KNaTeO3·3H2O (P31c): theory against experiment

Volume. In the lab it is 11.12 Å³/atom (diffraction). Calculations give 10.87 Å³/atom with r2SCAN meta-GGA and 10.54 Å³/atom with r²SCAN+rVV10.